{"formula": "(100)-oriented NaAg4Cl5 surface", "sg": "No. 139", "case": "film 5.8 angstroms in thickness", "xc": "mTASK", "remark": "doubtful: the cells may differ in a second way, such as a distortion that only some of them made, so their differences needn't come from the stated change", "ionization energy [eV]": 5.2}
{"formula": "(100)-oriented In4GaAs5 surface", "sg": "No. 82", "case": "film 19.0 angstroms in thickness", "xc": "r2SCAN", "ionization energy [eV]": 4.8}
{"formula": "(100)-oriented Zn2GaPN4 surface", "sg": "No. 82", "case": "film 8.9 angstroms in thickness", "xc": "HSEsol", "ionization energy [eV]": 6.9}
{"formula": "(010)-oriented ThTlTe2Br surface", "sg": "No. 11", "case": "film 8.9 angstroms in thickness", "xc": "r²SCAN+SOC", "ionization energy [eV]": 5.5}
{"formula": "scheelite-type YVO4", "sg": "I41/a", "case": "(101) surface, 4.6 Å film", "xc": "r2SCAN", "ionization energy [eV]": 7.2}
{"formula": "(010)-oriented orthorhombic-I HfO2 surface", "case": "film 15.0 angstroms in thickness", "xc": "r²SCAN+SOC", "ionization energy [eV]": 7.4}
{"formula": "CuC4NH3I", "sg": "No. 2", "case": "two-dimensional crystal, 1-layer slab", "xc": "LDA", "ionization energy [eV]": 4.5}
{"formula": "Ga3SeS2", "sg": "No. 8", "case": "two-dimensional crystal, 1-layer slab", "xc": "TM", "remark": "doubtful", "ionization energy [eV]": 6.0}
{"formula": "(11-20)-oriented HgZn2Se2Te surface", "sg": "No. 156", "case": "film 8.4 angstroms in thickness", "xc": "r2SCAN", "ionization energy [eV]": 5.7}
{"formula": "VSn2PtS8", "sg": "No. 8", "case": "two-dimensional crystal, 1-layer slab", "xc": "HSE06+D3(BJ)", "remark": "doubtful: this k-mesh is coarse for a metal", "ionization energy [eV]": 6.6}
{"formula": "(11-20)-oriented Mg2Pb3S3Se2 surface", "sg": "No. 166", "case": "film 6.0 angstroms in thickness", "xc": "rSCAN", "ionization energy [eV]": 4.8}
{"formula": "(11-20)-oriented Ga3AlAs4 surface", "sg": "No. 156", "case": "film 4.0 angstroms in thickness", "xc": "PBEsol", "ionization energy [eV]": 5.6}
{"formula": "NpBr3", "sg": "P63/m", "case": "(0001) surface, 8.7 Å film", "xc": "PBEsol+SOC", "ionization energy [eV]": 4.6}
{"formula": "InGeS3", "sg": "No. 12", "case": "two-dimensional crystal, 2-layer", "xc": "r²SCAN+D3(BJ)", "ionization energy [eV]": 5.9}
{"formula": "USb2O6", "sg": "No. 12", "case": "two-dimensional crystal, 2-layer", "xc": "r²SCAN+D3(BJ)", "ionization energy [eV]": 6.2}
{"formula": "(110)-oriented CdSbO2Cl surface", "sg": "No. 11", "case": "film 13.2 angstroms in thickness", "xc": "SG4", "ionization energy [eV]": 6.1}
{"formula": "BaCaGe", "sg": "Pnma", "case": "(100) surface, 12.7 Å film", "xc": "WC", "ionization energy [eV]": 3.0}
{"formula": "(11-20)-oriented Cd4HgSTe4 surface", "sg": "No. 160", "case": "film 6.8 angstroms in thickness", "xc": "LDA", "ionization energy [eV]": 5.4}
{"formula": "(001)-oriented KNO2 surface", "sg": "No. 14", "case": "film 13.4 angstroms in thickness", "xc": "HSE12s", "ionization energy [eV]": 6.5}
{"formula": "(0001)-oriented YLuO3 surface", "sg": "No. 148", "case": "film 14.9 angstroms in thickness", "xc": "r2SCAN", "ionization energy [eV]": 3.4}
{"formula": "HfS2", "sg": "No. 166", "case": "two-dimensional crystal, 2-layer", "xc": "LDA", "ionization energy [eV]": 6.4}
{"formula": "(010)-oriented SrCaHgAs2 surface", "sg": "No. 36", "case": "film 17.0 angstroms in thickness", "xc": "r2SCAN", "ionization energy [eV]": 2.8}
{"formula": "Al2Se3", "case": "film with its surfaces parallel to the (110) planes, ~7 Å thick", "xc": "mBEEF", "ionization energy [eV]": 6.8}
{"formula": "MgPb2Sn2Se5", "sg": "Imm2", "case": "(100) surface, 8.3 Å film", "xc": "HSEsol", "ionization energy [eV]": 4.8}
{"formula": "(110)-oriented Al2SiS surface", "sg": "No. 122", "case": "film 3.9 angstroms in thickness", "xc": "PBEsol", "ionization energy [eV]": 5.3}
{"formula": "Ca2PbI6", "sg": "No. 162", "case": "two-dimensional crystal, 1-layer slab", "xc": "vdW-DF3-opt1", "ionization energy [eV]": 6.7}
{"formula": "(100)-oriented Ga5P2Sb3 surface", "sg": "No. 44", "case": "film 6.2 angstroms in thickness", "xc": "HSE06", "ionization energy [eV]": 5.3}
{"formula": "In2TeS", "sg": "No. 160", "case": "two-dimensional crystal, 2-layer", "xc": "r²SCAN+D3(BJ)", "remark": "doubtful", "ionization energy [eV]": 5.9}
{"formula": "Sn2HfSiO6", "sg": "R3", "case": "sheet, 1 layer", "xc": "r²SCAN+rVV10", "ionization energy [eV]": 5.9}
{"formula": "Mg2AgInSe4", "sg": "Cm", "case": "(010) surface, 8.5 Å film", "xc": "r2SCAN", "ionization energy [eV]": 5.8}
{"formula": "HgHI", "sg": "No. 1", "case": "two-dimensional crystal, 2-layer", "xc": "PBEsol+D3", "ionization energy [eV]": 6.1}
{"formula": "orthorhombic Sb2Se3", "case": "two-dimensional crystal, 1-layer slab", "observed": "Sb2Se3 (orthorhombic, Pbnm setting, Pnma): ionisation energy 5.13 eV ((100) face, XPS valence band edge and secondary electron cut-off)", "xc": "r²SCAN+D4", "ionization energy [eV]": 5.4}